{"compound": "NbTaTiC3", "space_group": "P3m1, No. 156", "system": "Zr_Ti, site fraction 1/4", "method": "PBE", "density of electronic states g(E) within roughly 0.4 eV on either side of the Fermi level [states/eV per atom]": 0.332}
{"compound": "Mo2TiSi6", "space_group": "C222, No. 21", "system": "(001) surface plane, 12.9 Å slab", "method": "PBEsol", "average nearest-neighbour interatomic distance [Å]": 2.503, "height difference between the highest and lowest nuclei in the film [Å]": 10.92, "shortest interatomic distance d_min [Å]": 2.434}
{"compound": "BiSbSe2Te", "space_group": "R3m, No. 160", "system": "atomically thin sheet, 1-layer-thick film", "method": "r2SCAN+D4", "IP [eV]": 5.76}
{"compound": "ZrHfY4Si2O14", "space_group": "Cm, No. 8", "method": "MACE-MPA-0 (machine-learned potential)", "bulk modulus K [GPa]": 103}
{"compound": "AlIn2NAs2", "space_group": "Imm2, No. 44", "method": "PBEsol", "remark": "doubtful: it includes the strain energy of another functional's geometry", "formation energy from the elements [eV atom⁻¹]": -0.21}
{"compound": "CrMoCN", "space_group": "P-6m2", "system": "neutral C-on-N antisite, 32-atom cell", "method": "r²SCAN", "density of electronic states g(E) within roughly 0.4 eV on either side of the Fermi level [states/eV per atom]": 0.367}
{"compound": "Ta2AgLiTe6", "space_group": "C2/m, No. 12", "system": "(010) surface plane, 7.3 Å slab", "method": "PBEsol", "IP [eV]": 4.90}
{"compound": "Rh3LaB2", "space_group": "P6/mmm, No. 191", "system": "neutral V_B, 36-atom host supercell, chemical potentials taken from the elemental phases", "method": "PBEsol", "defect formation energy [eV]": 0.97}
{"compound": "Al5PAs2Sb2", "space_group": "P1, No. 1", "system": "S_As (site 1 of 2), site fraction 1/6", "method": "LDA", "remark": "doubtful: it includes the strain energy of another functional's geometry", "ΔE_sub [eV]": -0.03}
{"compound": "Al3GaSc2N6", "space_group": "Cm, No. 8", "system": "neutral V_N (next to 1 Al, 1 Ga and 2 Sc), cell size N_atoms = 36", "method": "PBEsol", "calculated maximum gap around the Fermi energy [eV]": 1.350, "calculated energy separation between the highest filled and lowest empty states [eV]": 0.081}
{"compound": "Ir2Sr", "space_group": "Fd-3m, No. 227", "system": "Cu_Ir, site fraction 1/16", "method": "PBEsol", "remark": "doubtful: it includes the strain energy of another functional's geometry", "ΔE_sub [eV]": -0.20}
{"compound": "AlSc2N3", "space_group": "P-3m1, No. 164", "system": "(10-10) surface plane, 13.4 Å slab", "method": "LDA", "CBM depth below vacuum [eV]": 3.46}
{"compound": "ZrN", "space_group": "P63/mmc", "system": "(10-10) surface, 8.2 Å film", "method": "PBE", "remark": "doubtful: it includes the strain energy of another functional's geometry", "specific surface energy [J/m^2]": 1.58}
{"compound": "fcc indium", "system": "(001) surface plane, 14.4 Å slab", "method": "PBE+rVV10L", "vacuum work function [eV]": 3.97, "experiment": "In (I4/mmm): work function = 4.2 eV"}
{"compound": "Ga4TeSe2S", "space_group": "P3m1", "system": "neutral S vacancy (site 1 of 2), 48-atom cell, from the pure elements", "method": "PBE+D3(BJ)", "remark": "doubtful", "defect formation energy [eV]": 3.42}
{"compound": "ScHf3N", "space_group": "Cmcm", "method": "PBEsol", "remark": "doubtful: the average over energy may be far from the value at the Fermi level itself, and can even change the other way", "density of electronic states g(E) within roughly 0.4 eV on either side of the Fermi level [states/eV per atom]": 0.646}
{"compound": "PbSrF4", "space_group": "R-3m, No. 166", "system": "(11-20) surface plane, 6.2 Å slab", "method": "HSE06@PBE", "calculated minimum vertical band gap [eV]": 5.829}
{"compound": "Pb2SSe", "space_group": "P4/nmm", "system": "(100) surface, 6.4 Å film", "method": "PBEsol", "IP [eV]": 4.52}
{"compound": "GaAl2P2As", "space_group": "P1", "system": "neutral P vacancy (site 2 of 4), 24-atom cell", "method": "LDA", "calculated energy separation between the highest filled and lowest empty states [eV]": 0.000}
{"compound": "SnGeO2", "space_group": "P4/nmm, No. 129", "system": "neutral V_Ge, cell size N_atoms = 32", "method": "LDA", "calculated maximum gap around the Fermi energy [eV]": 0.971, "calculated energy separation between the highest filled and lowest empty states [eV]": 0.000}
{"compound": "AlGaInScN4", "space_group": "P2/m, No. 10", "method": "LDA", "calculated maximum gap around the Fermi energy [eV]": 1.731, "calculated energy separation between the highest filled and lowest empty states [eV]": 1.731}
{"compound": "D022 TiAl3", "space_group": "I4/mmm", "system": "(100) surface, 11.5 Å film", "method": "PBE", "average nearest-neighbour interatomic distance [Å]": 2.718, "height difference between the highest and lowest nuclei in the film [Å]": 9.716, "shortest interatomic distance d_min [Å]": 2.702}
{"compound": "sphalerite zinc selenide", "system": "(110) surface plane, 4.0 Å slab", "method": "PBEsol", "IP [eV]": 5.79, "experiment": "ionisation energy = 6.82 eV ((110) face)"}
{"compound": "GaIn2Sc2Y2N7", "space_group": "Imm2, No. 44", "method": "PBEsol", "mean Ga–neighbor distance (6 nearest neighbors) [Å]": 2.248}